Computed values

KNbO3 in Amm2, -2% uniaxial strain along [100]; PBE (remark: without LO-TO splitting); highest phonon wavenumber at q = 0 (without LO–TO splitting) 635 cm⁻¹ [measured: unstrained KNbO3 (orthorhombic perovskite, Amm2): highest zone-centre phonon = 601 cm⁻¹ (ceramic, Raman)]
tetragonal S2 Se1 Sn5 Te2 in #107, under 6 GPa pressure; PET-OMat-S (machine-learned potential); volume per atom 26 Å^3/atom
rhombohedral Se1 Te1 Zn2 in #160; PBEsol; orientationally averaged effective hole mass (harmonic average) 0.180 m₀; GH 25.73 GPa; Young's modulus E in the Hill approximation 67.00 GPa; second-order elastic constant C11 96.21 GPa; second-order elastic constant C12 38.46 GPa
PdCd3 in Pm-3m, -3% uniaxial strain along [001]; PBEsol; DOS near EF (about ±0.2 eV) 0.302 states/eV per atom; mean magnitude of the group velocity on the Fermi surface 11.73 10⁵ m/s; strain energy per atom 1.731 meV/atom; longitudinal stress in uniaxial tension (+) or compression (−) -1.198 GPa
orthorhombic Hf1 Si4 Ti1 in #22, under 2.5 GPa pressure; PBEsol; DOS near EF (about ±0.2 eV) 0.348 states/eV per atom
rutile TiO2 in P42/mnm, -2% uniaxial strain along [100]; GFN1-xTB (tight binding); volume per atom 9 Å^3/atom [measured: unstrained TiO2 (P42/mnm): volume = 10.41 Å³/atom (diffraction)]
monoclinic C4 Ta3 W1 in #15; LDA; DOS near EF (about ±0.4 eV) 0.320 states/eV per atom; ΔE relative to the C2/m ordered structure (42% unlike pairs) -0.219 meV/atom
alpha-cristobalite GeO₂ in #92; HSE06@PBE; calculated minimum direct band gap 5.101 eV [measured: GeO2 (rutile, P42/mnm): optical gap = 5.35 eV (direct-allowed transition)]
tetragonal O2 S1 Sc2 in #139; PBEsol; calculated electronic band gap 1.7 eV
NbMnFe4 in P63mc; SevenNet-0 (machine-learned potential); ΔHf -0.1 eV atom⁻¹
Mo6SbS8 in R-3, +3% biaxial strain in the (0001) plane; r2SCAN; lattice constant a 9.528 angstrom; c-axis length 11.08 angstrom; crystal density 5.457 g/cc; average nearest-neighbor distance ⟨dNN⟩ 2.432 angstrom; shortest bond length from S to its first coordination sphere 2.398 angstrom; longest S bond length in the first coordination shell 2.609 angstrom
alpha-Fe; LDA; net magnetic moment μ 2.0 Bohr magnetons per atom [measured: saturation moment per atom = 2.22 μB (ground state)]
orthorhombic Ir1 O8 Ru3 in #65; WC; calculated electronic band gap 0.0 eV
monoclinic Ge1 Mg1 O3 in #12; MACE-MPA-0 (machine-learned potential); ΔHf -2.3 eV atom⁻¹ [measured: Ge1 Mg1 O3 (phase not stated): formation enthalpy = -1208.3 kJ/mol (298 K)]
orthorhombic Ge1 Si5 in #51, under 3 GPa pressure; GFN1-xTB (tight binding); conduction-band effective mass 0.34 m₀
trigonal Al1 C1 Cr1 Ti1 in #164, ordering with P3m1 symmetry, 17% of pairs unlike; PBE; DOS near EF (about ±0.4 eV) 0.692 states/eV per atom